According to LDA, cubic SnCo₂V in Fm3̄m (remark: doubtful: it includes the strain energy of another functional's geometry) has a ΔE_f of -0.07 eV/atom. At the GGA-PBE level, hexagonal HfTa₂N₃ in P6̄m2 shows an atomic volume of 11.3 Å3/atom. At the revPBE level, tetragonal ordered Hf₀.₅Ti₀.₅O₂ in P4̄m2 shows a ΔE_f of -2.96 eV/atom. As measured, HfTiO4 (orthorhombic alpha-PbO2 type, disordered, Pbcn) has a formation enthalpy of -2034 kJ/mol (powder, 298 K, oxide-melt solution calorimetry with tabulated oxide enthalpies). At the GGA-PBEsol level, ZrTiSe4 in P-4m2 (remark: doubtful) shows an electronic DOS in a window of about ±0.2 eV centered on the Fermi energy of 0.134 states/eV per atom. At the GGA-PBEsol level, hexagonal CoRe₆Mo in P6̄m2 (+1% equibiaxial strain in (112̄0)) shows a length of lattice vector a of 5.478 Å, a c of 4.445 Å, a mass per unit volume of 18.46 g/cm^3, an avg. NN distance r_NN of 2.671 Å, a min. Mo–1NN distance of 2.701 Å and a longest Mo–neighbour distance in the first coordination sphere of 2.743 Å. At the RPBE level, alpha-Ga₂O₃ (-0.8% equibiaxial strain in (0001)) shows a calculated direct gap E_g,dir of 3.207 eV. When unstrained Ga2O3 (α (corundum), R-3c) is measured, the smallest direct gap is 5.3 eV. According to GGA-PBE, rhombohedral AlCo in R3̄m (ferromagnetic (101̄1) planes stacked antiferromagnetically) (remark: doubtful: it includes the strain energy of another functional's geometry) has an energy relative to the ferromagnetically initialized state of 21.76 meV per Co atom. According to PET-OMAD-S (machine-learned potential), orthorhombic ordered Hf₀.₂₅Ti₀.₇₅O₂ in Pmmm has an atomic volume of 9.5 Å3/atom. According to HSE, orthorhombic ordered Sn₀.₅Si₀.₅O₂ in Pmma has a calculated band gap of 3.98 eV. At the optB86b-vdW level, orthorhombic AuO₂ in Cmcm shows an electronic DOS in a window of about ±0.2 eV centered on the Fermi energy of 0.774 states/eV per atom. At the LDA level, half-Heusler BiNiMg (remark: without LO-TO splitting) shows a highest Γ-point phonon frequency of 220 1/cm. At the GGA-PBE level, trigonal Al₂InSb₃ in P3m1 (+1.5% uniaxial deformation along [11̄00], cell otherwise fixed) (remark: without LO-TO splitting) shows a highest Γ-point phonon frequency of 305 1/cm. According to GGA-PBEsol, orthorhombic HgYCsSe₃ in Cmcm (+2% biaxial strain in (001), no Poisson relaxation) has a calculated band gap of 1.35 eV. In experiments on unstrained HgYCsSe3 (orthorhombic, Cmcm), the band gap is 2.54 eV (single crystal, (001) face, measured on (001) crystal face). According to GGA-PBEsol, cubic TiHfLaKO₆ in F4̄3m (under 4 GPa pressure) has a calculated direct gap E_g,dir of 2.406 eV. At the GGA-PBE level, rock-salt PbTe in Fm3̄m (+1.5% uniaxial strain parallel to [111]) shows an atomic volume of 35.6 Å3/atom. In the lab, unstrained PbTe (Fm-3m) shows a volume of 33.61 Å³/atom (298 K, diffraction). At the GGA-PBEsol level, monoclinic Ta₂SnMnO₈ in C2/m (+2.4% biaxial strain in (100), no Poisson relaxation) shows a largest on-site spin moment of 4.339 Bohr magnetons, an elastic strain energy of 7.335 meV per atom and a direction-averaged in-plane stress σ_ip (positive for tension) of 3.483 GPa. According to LDA, trigonal Se (remark: doubtful: it relaxed to a cell whose proportions differ from the given one's by over 8%) has a VRH shear modulus G of 26.23 GPa, a Hill Young's modulus E_H of 64.29 GPa, an elastic stiffness constant C11 of 53.42 GPa, an elastic stiffness constant C12 of 15.15 GPa and an elastic stiffness constant C13 of 35.10 GPa. Measurements on it find a shear modulus of 6.46 GPa (gray), a Young's modulus of 23.4 GPa (trigonal, isotropic value calculated from elastic data), a C11 of 19.8 GPa (at room temperature, on a single crystal), a C12 of 7.1 GPa (hexagonal, single crystal, 300 K) and a C13 of 26.2 GPa (hexagonal, single crystal, 300 K). According to GGA-PBEsol, Ba2ZnReO6 in Fm-3m has a ΔE_f of -2.25 eV/atom. At the PET-OMat-S (machine-learned potential) level, tetragonal Ti₂NiRu in P4/mmm shows a frequency of the lowest Γ-point optical mode (negative values denote imaginary frequencies) of 140.7 1/cm. At the PBE0 level, greenockite (CdS) (-1.6% uniaxial strain parallel to [112̄0]) shows a calculated direct gap E_g,dir of 2.682 eV. Measurements on unstrained CdS (P63mc) find a band gap of 2.4 eV (295 K). At the GGA-PBEsol level, tetragonal Au₄LaKO₈ in I4̄ (-1% equibiaxial strain in (001)) shows an atomic volume of 13.8 Å3/atom. According to GGA-PBE, C14 Os₂Hf has an atomic volume of 16.8 Å3/atom. At the GGA-PBEsol level, fcc Co shows an electronic DOS in a window of about ±0.2 eV centered on the Fermi energy of 1.188 states/eV per atom, an avg. Fermi velocity v_F of 3.685 10⁵ m/s, a spin polarisation of the electronic states near the Fermi level of -73.51 % and a largest on-site spin moment of 1.668 Bohr magnetons. When Co (cubic close-packed (fcc), nanocrystalline, Fm-3m) is measured, the ordered moment is 1.8 μB (film, 21.6 nm, for Co, 300 K, SQUID magnetometry). According to GGA-PBE, cubic ordered Mg₀.₇₅Zn₀.₂₅O in Pm3̄m (-3% uniaxial strain parallel to [111]) has an elastic strain energy of 8.345 meV per atom and a uniaxial normal stress (compression negative) of -8.820 GPa.